First-principles data

PdIn (Pm-3m, #221), compare: mixture by BEEF-vdW => BEEF-vdW formation energy -0.481 eV atom⁻¹, Bayesian error estimate for the energy of formation (BEEF-vdW) 0.087 eV atom⁻¹, ensemble error estimate for the energy with respect to the mixture of competing phases 34 meV/atom, ensemble probability of stability against decomposition into its competing phases 60 % [expt.: formation enthalpy -122.8 kJ/mol, or -0.6364 eV/atom (powder, 320 K, liquid-tin solution calorimetry)]
Y2MnIr5B2 (P4/mbm, #127) by r²SCAN => volume 14.4 Å^3/atom
Mg2OS (Pmmn, #59) by r²SCAN => ΔHf -2.26 eV atom⁻¹
CsNb10P5S10 (Amm2) by r²SCAN+rVV10 => ΔHf -1.24 eV atom⁻¹